We ran PET-OMat-S (machine-learned potential) on Pb3C2Ge (I-4m2) and found that its G_Hill is 26.42 GPa, its VRH-averaged elastic modulus E is 68.75 GPa, its elastic stiffness constant C11 is 92.22 GPa, its elastic stiffness constant C12 is 36.61 GPa, its elastic stiffness constant C13 is 45.92 GPa and its elastic stiffness constant C33 is 78.02 GPa. When unstrained Rb0.5Li0.5F (C2/c) is measured, the volume is 15.92 Å³/atom (diffraction). When monoclinic ordered Rb0.5Li0.5F (C2/c) (uniaxial strain ε = +0.8% along [100]) is calculated with MACE-MPA-0 (machine-learned potential), the V/N is 17 Å³ per atom. We ran GGA-PBE on orthorhombic Co3NiSi8 (Pmmm) (uniaxial strain ε = +2% along [001]) and found that its unit-cell parameter a is 3.797 Å, its unit-cell parameter b is 5.310 Å, its c lattice constant is 7.729 Å, its density ρ is 4.904 g/cm^3, its mean nearest-neighbour distance is 2.320 Å and its shortest Co–neighbor distance in the first coordination shell is 2.317 Å. We ran SevenNet-0 (machine-learned potential) on rhombohedral TaSi4C5 (R3m) and found that its formation energy per atom is -0.2 eV/atom. When an atomically thin sheet of ordered W0.5Mo0.5Se2 (+0.8% in-plane biaxial strain) is calculated with optB86b-vdW, the EA is 4.0 eV. When rhombohedral KScPBr (R3m) is calculated with LDA, the calculated band gap E_g is 2.0 eV. We ran r²SCAN on orthorhombic AlB2N3 (Cmc2_1) ((010) in-plane biaxial strain of -1.6%) and found that its energy relative to the unstrained structure is 7.244 meV per atom and its mean in-plane stress σ_∥ (positive = tensile) is -9.708 GPa. Experiment gives InSe (P63/mmc) a band gap of 1.34 eV (as the energy of the lowest free exciton, at 17 K, by optical absorption, on a single crystal). We ran PBE+D3(BJ) on β-InSe (P63/mmc) (at 2 GPa) and found that its calculated E_g^dir is 0.484 eV. We ran LDA on orthorhombic PtNi3Ge4 (Pmc2_1) (uniaxial strain ε = +3% along [100]) and found that its longest Ge–neighbour distance in the first coordination sphere is 2.973 Å and its strain averaged over the two transverse directions is -1.113 %. When orthorhombic Cs2Li3VO4 (Ibam) is calculated with r²SCAN, the calculated E_CBM − E_VBM over the mesh k-points only (may exceed the true E_g, taken as 0 if below 0.1 eV) is 1.07 eV. We ran HSE06@PBE on CdZn2O3 (Cm) (-1.5% uniaxial strain along [100]) and found that its calculated E_g^dir is 1.792 eV. We ran SevenNet-l3i5 (machine-learned potential) on trigonal WNbAl10 (P312) and found that its V/N is 16 Å³ per atom.